ordered Mg0.5Zn0.5O in Pmn2_1, #31 | PBE0+D3(BJ) | calculated E_g^dir 4.047 eV [experiment: Mg0.5Zn0.5O (alloy, P63mc): band gap 4.5 eV (film)]
ordered PbSe0.8Te0.2 in C2/m, #12, at 0.5 GPa | LAK | calculated E_g^dir 1.041 eV
Al2GaP3 in P3m1, #156 | hybrid DFT (HSE06) | calculated E_g^dir 3.157 eV
thallium arsenic selenide (Tl3AsSe3) in R3m, #160, on the lattice of Tl3AsS3 | hybrid DFT (HSE06) | calculated E_g^dir 0.853 eV [experiment: unstrained Tl3AsSe3 (R3m): band gap 1.3 eV]